DFT results

[r²SCAN (on a learned potential's structures, which DFT didn't relax again where its forces were small, with any size correction from that potential's own relaxations)] CaNi3Ga2 (P6/mmm), ion: Ni, by: vacancy, directions: 1: migration barrier for Ni by vacancies along the easiest path = 1.61 eV
[r²SCAN] La3Rh2B2N3 (I4/mmm), (112) surface: surface energy = 1.20 J/m²
[r²SCAN] intermetallic BaPd₂Zn₂ (I4/mmm, #139): magnetic moment = 0.00 μB per atom
[r²SCAN] intermetallic Co₁₃Ir₂ (P-1, #2), (1-21) face: surface energy = 2.28 J/m²
[r²SCAN+U] As1 Cr1 O4 (I4₁md, #109): volume = 9.6 Å³ per atom
[r²SCAN] lithium bismuth bromide (LiBiBr₄) (C2/m, #12), neutral missing Bi atom (v_Bi): change of the net moment by a vacancy = 1 μB
[r²SCAN+rVV10] In4Se3S2 (C2/m), neutral In vacancy: change of the net moment by a vacancy = 0.00 μB
[r²SCAN] hafnium zirconium carbide (HfZr₄C₄) (P-1, #2): volume = 14.4 Å³ per atom
[r²SCAN] HfMnPt6 (P4/mmm): magnetic moment = 0.62 μB per atom
[r²SCAN+rVV10] TlBiTe2 (R-3m), (0001) surface: surface energy = 0.33 J/m²
[r²SCAN] zirconium tungsten oxide (Zr₁₅WO₃₂) (P1, #1): bulk modulus = 229 GPa
[r²SCAN] neodymium cobalt nickel germanide (NdCo₃Ni₃Ge₄) (P-6m2, #187), non-spin-polarized: density = 8.80 g/cm³, states at Fermi level = 0.61 per eV per atom
[r²SCAN] CaAuIn (Pnma): shear modulus = 24 GPa, Young's modulus = 64 GPa
[a learned potential (on structures that it relaxed and DFT didn't)] Ba2Hf7O16 (R-3), ion: O, by: vacancy, directions: 1: migration barrier for O by vacancies along the easiest path, by a learned potential = 2.06 eV
[r²SCAN] CaSiF6 (Fm-3m): volume = 15.2 Å³ per atom
[r²SCAN+U] ZnNiAs2O7 (P21/c): volume = 12.1 Å³ per atom
[r²SCAN] Hf3Zr2Ge3 (P63/mcm), (11-22) surface: surface energy = 1.81 J/m²
[r²SCAN+rVV10] thallium gold oxide (TlAuO₂) (R-3m, #166): shear modulus = 18 GPa, Young's modulus = 51 GPa
[HSE06] As2 Ba2 Cu1 O8 (C2/m, #12): magnetic moment = 0.00 μB per atom
[r²SCAN] yttrium molybdenum nitride (YMoN₃) (Pna2₁, #33), neutral missing N atom (v_N), N-rich growth conditions: formation energy = 1.68 eV
[r²SCAN+rVV10] chalcopyrite-type CuPN₂: density = 5.35 g/cm³, energy above competing phases = -14 meV/atom, cohesive energy = 4.64 eV/atom
[r²SCAN] Nb4WSi3 (I4/mcm), (102) surface: work function = 4.19 eV
[r²SCAN] intermetallic Sc₃TiNi₄ (P4/mmm, #123), (104) face, non-spin-polarized: work function = 3.65 eV
[r²SCAN+rVV10] Y6In2O (Fm-3m): surface energy of the lowest termination of the easiest face = 1.05 J/m², work function of the lowest termination of the easiest face = 3.48 eV
[r²SCAN+rVV10] ZnIn2GeN4 (I-42m): magnetic moment = 0.00 μB per atom
[r²SCAN] intermetallic LaNi (Cmcm, #63): shear modulus = 13 GPa, Young's modulus = 36 GPa
[HSE06] potassium tin arsenide (KSn₃As₃) (Pnma, #62): computed band gap = 0.87 eV
[r²SCAN+rVV10] tantalum gallium nitride (Ta₄Ga₂N) (Pbam, #55), (001) face: surface energy = 2.71 J/m²
[HSE06] cesium zinc selenide (Cs₂ZnSe₂) (Ibam, #72), neutral missing Se atom (v_Se), Se-rich growth conditions: formation energy = 3.70 eV
[r²SCAN+rVV10] ordered HgSe₀.₂₅S₀.₇₅ (P-43m, #215): magnetic moment = 0.00 μB per atom
[r²SCAN+U] beta-LiVO(AsO₄): volume = 11.3 Å³ per atom; vs measured: volume 11.39 Å³/atom (diffraction)
[r²SCAN] intermetallic SrZr₆₃ (Im-3m, #229): density = 6.46 g/cm³, energy above competing phases = 131 meV/atom, cohesive energy = 5.50 eV/atom, states at Fermi level = 1.43 per eV per atom